| Crystal | Symmetry | System | Theory | Remark | Result | measured |
|---|---|---|---|---|---|---|
| monoclinic CdInGaSe2Te2 | No. 5 | uniaxially strained by -2.4% along [001] | r2SCAN meta-GGA | - | distance from indium to the furthest atom in its first coordination sphere 2.796 Å; average transverse strain 0.854 % | - |
| tetragonal Zr2Ag3 | No. 129 | - | mBEEF | - | density of electronic states g(E) within roughly 0.2 eV on either side of the Fermi level 0.594 states/eV per atom | - |
| tetragonal In2PN | No. 115 | - | mBEEF | - | excess enthalpy over a mechanical mixture of F-43m InP and F-43m InN 158.1 meV/atom | - |
| rhombohedral ordered Sn0.125Si0.875 | No. 146 | under biaxial strain of +4.5% in the (0001) plane | GFN1-xTB (tight binding) | - | atomic volume 21.8 Å3/atom | - |
| tetragonal Al5P2AsN2 | No. 119 | P = 6 GPa | r2SCAN meta-GGA | - | a 3.584 Å; c lattice constant 23.88 Å; mass density 3.247 g cm⁻³; mean distance to the closest neighbouring atom 2.128 Å; shortest bond length from Al to its first coordination sphere 1.941 Å; distance from aluminum to the furthest atom in its first coordination sphere 2.344 Å | - |
| trigonal MoVS2Se2 | No. 156 | P = 4 GPa | HSE12s | - | largest atomic spin magnetic moment 1.176 μB | - |
| Cs2AuAs | Cmcm | +1.5% biaxial strain in the (001) plane, other dimensions held | r2SCAN meta-GGA | - | strain energy 2.377 meV/atom; average in-plane stress (σxx + σyy)/2 (tensile > 0) 0.653 GPa | - |
| monoclinic CaCdBi2S4Br2 | No. 12 | - | DFT (PBEsol) | - | ε(0) 32.7 | - |
| Zn5SSe4 | I4/mmm | - | r2SCAN meta-GGA | - | formation energy from the elements -0.55 eV per atom | - |
| orthorhombic ordered InP0.25Sb0.75 | No. 38 | - | DFT (PBEsol) | - | elastic Debye temperature θD 207.4 K | - |
| V3Ru | Fm-3m | - | r2SCAN meta-GGA | - | a 5.945 Å; mass density 8.025 g cm⁻³; mean distance to the closest neighbouring atom 2.574 Å | - |
| cubic Mn2CoAl | No. 216 | under biaxial strain of -1.5% in the (110) plane | PBEsol+DMFT | - | maximum dynamically screened moment of a d shell in the paramagnetic state 3.022 μB; instantaneous d-shell moment (maximum over sites) 3.315 μB | - |
| orthorhombic ordered InP0.25As0.25Sb0.5 | No. 25 | (001) in-plane biaxial strain of +1%, no out-of-plane cell relaxation | PET-OMat-S+D3(BJ) (machine-learned potential) | - | strain energy 2.024 meV/atom; average in-plane stress (σxx + σyy)/2 (tensile > 0) 1.018 GPa | - |
| rhombohedral TiSe2 | No. 160 | - | r²SCAN+rVV10 | - | calculated E_gap 0.00 eV | TiSe2 (P-3m1): band gap = 0.07 eV |
| GeS2 | P21 | - | DFT (PBEsol) | - | atomic volume 24.3 Å3/atom | GeS2 (I-42d): volume = 22.88 Å³/atom (diffraction) |
| monoclinic Pb3SnSeS3 | No. 8 | - | r²SCAN+rVV10 | - | atomic volume 26.4 Å3/atom | - |
| rhombohedral ordered Si0.2Ge0.8 | No. 160 | - | OFR2 | doubtful: it includes the strain energy of another functional's geometry | formation energy from the elements 0.01 eV per atom | - |
| Hf3NbC2N2 | P4/mmm | - | r2SCAN meta-GGA | - | atomic volume 11.8 Å3/atom | - |
| orthorhombic Ti2Ag5Au | No. 65 | - | SevenNet-l3i5 (machine-learned potential) | - | atomic volume 17.6 Å3/atom | - |
| orthorhombic ordered Sc0.75In0.25N | No. 47 | (010) in-plane biaxial strain of +2.4%, no out-of-plane cell relaxation | DFT (PBEsol) | - | strain energy 18.34 meV/atom; average in-plane stress (σxx + σyy)/2 (tensile > 0) 10.04 GPa | - |
| FeAl | Imma | - | r2SCAN meta-GGA | - | lowest optical-branch frequency at the BZ center (negative for an imaginary mode) 116.5 1/cm | - |
| trigonal Fe2Si | No. 164 | under biaxial strain of +1% in the (0001) plane | HSE06 hybrid DFT | doubtful: the cells may be in different spin or electronic states, so their differences needn't come from the stated change | atomic volume 12.1 Å3/atom | - |
| tetragonal WPtCu | No. 129 | - | PET-OMat-S (machine-learned potential) | - | lowest optical-branch frequency at the BZ center (negative for an imaginary mode) 44.66 1/cm | - |
| tetragonal Ta4NbMo7 | No. 139 | - | DFT (PBEsol) | doubtful | excess enthalpy over a mechanical mixture of P4/mmm TaMo2 and P4/mmm TaNb2 -33.80 meV/atom | - |